Calculations on ZrTiN2 (space group P-6m2, hexagonal) with MACE-MPA-0 (machine-learned potential) yield an atomic volume of 11 Å³/atom.
Measurements on unstrained SmS (Fm-3m) find a volume of 23.15 Å³/atom (diffraction). With PBEsol, we obtain for samarium(II) sulfide (space group Fm-3m, cubic) (-2% [110] uniaxial strain) an atomic volume of 23 Å³/atom.
With PBE, we obtain for SnGe2Se3 (space group P-3m1, trigonal) ((0001) biaxial strain, ε = -0.5%) an atomic volume of 24 Å³/atom.
Calculations on InGa2Al3P6 (space group Pm, monoclinic) ((010) biaxial strain, ε = +1%) with PET-OMat-S (machine-learned potential) yield an atomic volume of 22 Å³/atom.
Calculations on Mg5ZnO6 (space group Cmmm, orthorhombic) ((001) biaxial strain, ε = -0.5%) with rigid-ion Morse (force field) yield an atomic volume of 9 Å³/atom.
With PBEsol, we obtain for HfSnO4 (space group P4/mmm, tetragonal) an atomic volume of 11 Å³/atom.
Calculations on TiVO4 (space group I-4m2, tetragonal) (+3.6% [001] uniaxial strain) with PET-OMat-S (machine-learned potential) yield an atomic volume of 12 Å³/atom.
With PBEsol, we obtain for MgZnO2 (space group P3m1, trigonal) (ordered P3m1 structure with 17% unlike-atom pairs) an atomic volume of 12 Å³/atom.
With PBE+D3(BJ), we obtain for SnZnTe2 (space group P-6m2) an atomic volume of 34 Å³/atom.
Calculations on Hf4TiSi5 (space group Immm, orthorhombic) with r2SCAN yield an atomic volume of 19 Å³/atom.
Calculations on MoRuPt4Si6 (space group Pm) with AM05 yield an atomic volume of 14 Å³/atom.
With PBE, we obtain for Co2Ag2Cd9 (space group Fmm2, orthorhombic) an atomic volume of 20 Å³/atom.
Calculations on Zr2SiN4 (space group R3m, rhombohedral) with PBEsol yield an atomic volume of 12 Å³/atom.
With PBEsol, we obtain for Ge6SSe3Te2 (space group C2/m, monoclinic) (P = 4.5 GPa) an atomic volume of 21 Å³/atom.
Experimentally, Sn (Fd-3m) at ambient pressure has a volume of 34.19 Å³/atom (diffraction). With r2SCAN+D3(BJ), we obtain for α-Sn (space group Fd-3m) (at 0.5 GPa) an atomic volume of 34 Å³/atom.
In the lab, CaAl2Si2 (P-3m1) shows a volume of 21.11 Å³/atom (diffraction). Calculations on CaAl2Si2 (space group P-3m1, trigonal) with PET-OMat-S (machine-learned potential) yield an atomic volume of 21 Å³/atom.
Calculations on ZnSnO2 (space group P4mm, tetragonal) with PBEsol+D3 yield an atomic volume of 16 Å³/atom.
When unstrained CsI (Pm-3m) is measured, the volume is 47.62 Å³/atom (diffraction). With PET-MAD-S 1.6 (machine-learned potential), we obtain for CsI (space group Fm-3m) (+1.5% biaxial strain in the (001) plane) an atomic volume of 60 Å³/atom.
With PBEsol, we obtain for InGa2N2As (space group P3m1) (at 6 GPa) an atomic volume of 15 Å³/atom.
With PET-OMat-S (machine-learned potential), we obtain for Ta3Co8Al (space group C2/m) (at 3 GPa) an atomic volume of 12 Å³/atom.
Calculations on W3Mn3Pt2 (space group P-6m2, hexagonal) ((11-20) biaxial strain, ε = +3%) with PBE yield an atomic volume of 15 Å³/atom.
With SevenNet-0 (machine-learned potential), we obtain for YScTe2 (space group R-3m) an atomic volume of 28 Å³/atom.
With PBEsol, we obtain for phenacite-type trigermanium tetranitride an atomic volume of 12 Å³/atom.
Calculations on AlB3N4 (space group P-4m2) (+1.5% biaxial strain in the (110) plane) with PBE yield an atomic volume of 7 Å³/atom.